Simulation summary

crystal & symmetry & system & functional & remark & result & expt. \\
\hline
Ba2BN2I & R-3m & - & DFT-PBEsol & doubtful & hole effective mass (harmonic mean over directions) 1.877 m₀ & - \\
Pt2SeS & Fmmm & -0.75% [100] uniaxial strain & DFT-PBEsol & - & V/N 19.7 A^3/atom & - \\
BaMgAu2Al2 & P-3m1 & - & DFT-HSE06 & without LO-TO splitting & ω_max(Γ) 292 cm⁻¹ & - \\
Ga3Al2P2Sb3 & R3m & - & DFT-HSE06 & doubtful: it includes the strain energy of another functional's geometry & E_form -0.34 eV per atom & - \\
MgZnCd2Te4 & Cm & - & PET-MAD-S 1.6+D3(BJ) (machine-learned potential) & - & shear modulus (VRH average) 15.16 GPa; Hill Young's modulus EH 40.52 GPa; highest Γ-point phonon frequency of the simulation cell 271.4 cm⁻¹; ΔE_mix vs. Cm MgCdTe2 and Cm ZnCdTe2 3.739 meV atom⁻¹; polycrystalline Poisson's ratio ν (Hill average) 0.337; polycrystalline longitudinal elastic wave velocity vl 3.410 km s⁻¹ & - \\
MgRh3B & P6_3/mmc & - & optB86b-vdW & - & V/N 13.3 A^3/atom & - \\
MgK2ZnF6 & Fm-3m & - & DFT-PBEsol & - & E_form -2.93 eV per atom & - \\
Pd2SiGeS6 & Cm & - & TASK & - & effective mass of electrons 0.65 m₀ & - \\
Mg3Sb2 & P-3m1 & +1% [0001] uniaxial strain & DFT-r2SCAN & - & elastic strain energy 0.638 meV atom⁻¹; stress along the uniaxial loading direction (positive for tension) 0.787 GPa & - \\
Ba2CdO3 & Immm & - & DFT (LDA) & - & calculated energy gap 1.66 eV & - \\
AgZnVS4 & I-4 & - & PET-OMAD-S (machine-learned potential) & - & V/N 21.8 A^3/atom & - \\
antiperovskite Co3ZnC & - & - & DFT-PBEsol & - & a 3.684 Å; mass density 8.443 g cm⁻³; mean nearest-neighbour distance 1.994 Å & - \\
NaLa2FeO6 & R-3 & - & DFT-r2SCAN & - & net spin moment 0.30 Bohr magnetons per atom & - \\
K3ZnF6 & P-1 & - & DFT-PBEsol & - & E_form -2.39 eV per atom & - \\
SiO2 & P2_1/c & - & PET-OMat-S+D3(BJ) (machine-learned potential) & - & V/N 13.7 A^3/atom & SiO2 (P3221): volume = 12.56 Å³/atom (298 K, diffraction) \\
SrLa2Hg3 & P4/mmm & - & PET-OMAD-S (machine-learned potential) & without LO-TO splitting & ω_max(Γ) 109 cm⁻¹ & - \\